Calculated properties

Th₃B₂C₃ [#10]; r2SCAN meta-GGA; enthalpy of formation -0.54 eV atom⁻¹
thortveitite-type Mn₂P₂O₇; r²SCAN+U; enthalpy of formation -2.46 eV atom⁻¹
Au₂HgSiS₄ [#121]; r2SCAN meta-GGA; enthalpy of formation -0.22 eV atom⁻¹
Sn₃Sr₄O₁₀ [#64]; r²SCANh; enthalpy of formation -2.40 eV atom⁻¹
CaZrN2 [R-3m]; r2SCAN meta-GGA; enthalpy of formation -1.77 eV atom⁻¹
Pt₂TmB [#180]; r2SCAN meta-GGA; enthalpy of formation -1.12 eV atom⁻¹
SnCoHf [#190], spin-paired calculation; r2SCAN meta-GGA; enthalpy of formation -0.36 eV atom⁻¹
RuCo₂Mn₃As₃ [#38]; r2SCAN meta-GGA; enthalpy of formation -0.30 eV atom⁻¹
1T-ZrTe₂; r²SCAN+rVV10; enthalpy of formation -1.06 eV atom⁻¹; vs measured: formation enthalpy = -294.1 kJ/mol (powder, 298.15 K, fluorine combustion calorimetry)
Ac2Ge2Te [Cmmm]; r²SCAN+rVV10; enthalpy of formation -1.12 eV atom⁻¹
Ruddlesden-Popper Ba2ZrO4 [I4/mmm]; r2SCAN meta-GGA; enthalpy of formation -3.35 eV atom⁻¹
TaZrN₃ [#62]; r2SCAN meta-GGA; enthalpy of formation -1.47 eV atom⁻¹
RbSbTe₂ [#166]; r²SCAN+rVV10; enthalpy of formation -0.61 eV atom⁻¹
SrSeO4 [I41/a]; r2SCAN meta-GGA; enthalpy of formation -1.85 eV atom⁻¹; vs measured: SrSeO4 (P21/c): formation enthalpy = -1143 kJ/mol (298 K)
Ca2Au17 [R-3m]; r2SCAN meta-GGA; enthalpy of formation -0.26 eV atom⁻¹
paraelectric hexagonal MnYO₃; r2SCAN meta-GGA; enthalpy of formation -3.01 eV atom⁻¹